compound, space group, case, method, remark, result, observed
SnSi4Ge5, "Imm2, no. 44", -, GFN1-xTB (tight binding), -, calculated highest occupied to lowest unoccupied eigenvalue gap 0.000 eV, -
WO3, Pm-3m, "neutral O vacancy, 32-atom cell, W-rich", vdW-DF, doubtful: it includes the strain energy of another functional's geometry, defect formation energy 0.36 eV, -
AuCu3Sn4, "P-3m1, no. 164", "substitutional manganese impurity at the copper site (next to 1 Au, 1 Cu and 6 Sn), 1 of 12 replaced", PET-OMat-S (machine-learned potential), -, ΔE_sub 0.39 eV, -
B2NP (11-20), "R3m, no. 160", d_slab = 5.8 Å, DFT (PBE), -, average nearest-neighbor distance ⟨dNN⟩ 1.577 angstrom; separation of the film's two opposite outermost atomic planes 5.482 angstrom; smallest interatomic separation 1.436 angstrom, -
NiO, Fm-3m, -, DFT (PBE), doubtful, total magnetic moment per atom 0.77 μB per atom, -
L12 MnNi3, -, -, DFT (PBE), -, mean density of states in a window of roughly ±0.4 eV centred on EF 1.036 states/eV per atom; spin polarisation of the electronic states near the Fermi level -1.74 %; maximum spin magnetic moment on a single atom 3.204 μB, "ordered moment = 3.5 μB (for Mn, neutron diffraction)"
rock-salt titanium(IV) carbide (001), "Fm-3m, no. 225", d_slab = 8.6 Å, revPBE, -, work function φ 4.32 eV, "work function = 3.8 eV ((001) face, experiment quoted from Oshima et al.)"
FeB-type zirconium monogermanide (100), -, d_slab = 3.5 Å, DFT (PBE), -, surface energy per unit area 1.94 J m⁻², -